Calculated properties

AlCdSbTe (space group Pmm2)
functional: DFT-r2SCAN
cell volume per atom: 32.2 Å³/atom

(100)-oriented FeSi-type BeAu surface
functional: DFT-r2SCAN
WF: 4.75 eV

delta′-SrSiO3
functional: DFT-r2SCAN
bulk modulus B: 86 GPa
measured: SrSiO3 (Pm-3m): bulk modulus = 211 GPa (diamond-anvil cell P-V data)

SnAg2CaS4 (space group P-42m)
functional: DFT-HSE06
calculated direct gap Eg^dir: 1.85 eV
calculated band gap with SOC: 1.79 eV

half-Heusler YNiBi (space group F-43m), (310) surface, no spin
functional: DFT-PBEsol
remark: may be polar
surface energy: 1.37 J/m²

ScYS2 (space group R-3m)
functional: DFT-r2SCAN
ΔHf: -2.18 eV per atom

(010)-oriented CrB-type RuTh surface
functional: DFT-r2SCAN
WF: 3.11 eV

WMgCa2O6 (space group P21/c)
functional: DFT-HSE06
calculated direct gap Eg^dir: 4.96 eV

2H-MoTe2 (space group P63/mmc)
functional: DFT-HSE06
calculated direct gap Eg^dir: 1.41 eV
measured: smallest direct gap = 1.06 eV (roughly, as the A exciton's energy, at an unstated temperature, by spectroscopic ellipsometry, on exfoliated multilayer flakes)

Be4Te3Se (space group P-4m2)
functional: DFT-r2SCAN
density: 4.87 g/cm3
formation energy ΔEcp relative to the most competing phases: 28 meV atom⁻¹
cohesive energy of the solid: 3.62 eV per atom

(31-1)-oriented Mo2Zr2C3 surface (space group C2/m)
functional: DFT-r2SCAN
WF: 3.74 eV

Na2PtS2 (space group Cmc21), (021) surface
functional: r²SCAN+rVV10
surface energy: 0.56 J/m²

(331)-oriented AlMnRu2 surface (space group Fm-3m)
functional: DFT-r2SCAN
surface energy: 2.94 J/m²

chalcopyrite MgSiP2
functional: r²SCANh
calculated band-gap energy: 2.08 eV
measured: band gap = 2.34 eV (chalcopyrite, UV-vis-NIR transmittance)

orthorhombic BeSiN2 (space group Pna21)
functional: diffusion Monte Carlo on cohesion (with LDA's fixed nodes)
atomisation energy per atom calculated with diffusion QMC: 5.86 eV per atom

Ru3MnY2 (space group P63/mmc)
functional: DFT-r2SCAN
bulk modulus B: 135 GPa

K4NaCl5 (space group R-3m)
functional: r²SCAN+rVV10
cell volume per atom: 28.4 Å³/atom

(0001)-oriented ZnNiBa2 surface (space group P63/mmc), spin polarization neglected
functional: r²SCAN+rVV10
WF: 2.56 eV

Na6Be8O11 (space group P-1)
functional: DFT-r2SCAN
ΔHf: -2.43 eV per atom

Co4Fe3Ge2 (space group P-3m1)
functional: DFT-r2SCAN
maximum atomic magnetic moment μ_max: 3.06 Bohr magnetons
saturation magnetization: 1.62 T
Fermi-level spin polarization magnitude: 41 %
min(E_non-FM) − EFM: 103 meV per magnetic atom

rock salt HfC
functional: DFT-r2SCAN
critical strain at the ideal tensile strength: 20 %
σ_ideal for tension along a cube edge: 33.9 GPa

CrY2SbO7 (space group Imma)
functional: DFT-HSE06
remark: the magnetic order is undecided
maximum atomic magnetic moment μ_max: 2.49 Bohr magnetons
saturation magnetization: 0.27 T
min(E_non-FM) − EFM: 0.0 meV per magnetic atom
measured: CrY2SbO7 (pyrochlore, Cr/Sb disordered, Fd-3m): saturation moment per atom = 0.2355 μB (powder, in a saturating field, SQUID magnetometry)

CoMn3B4 (space group Pm)
functional: r²SCAN+DMFT at 600 K with a fixed double counting, paramagnetic
Eg (DMFT, paramagnetic): 0.0 eV
largest instantaneous local magnetic moment along one axis from DMFT: 2.18 Bohr magnetons
maximum persistent local moment μ_loc (one Cartesian component, paramagnetic DMFT): 1.16 Bohr magnetons

PbLiF5 (space group C2/c)
functional: r²SCANh
total magnetic moment per atom: 0.00 μB/atom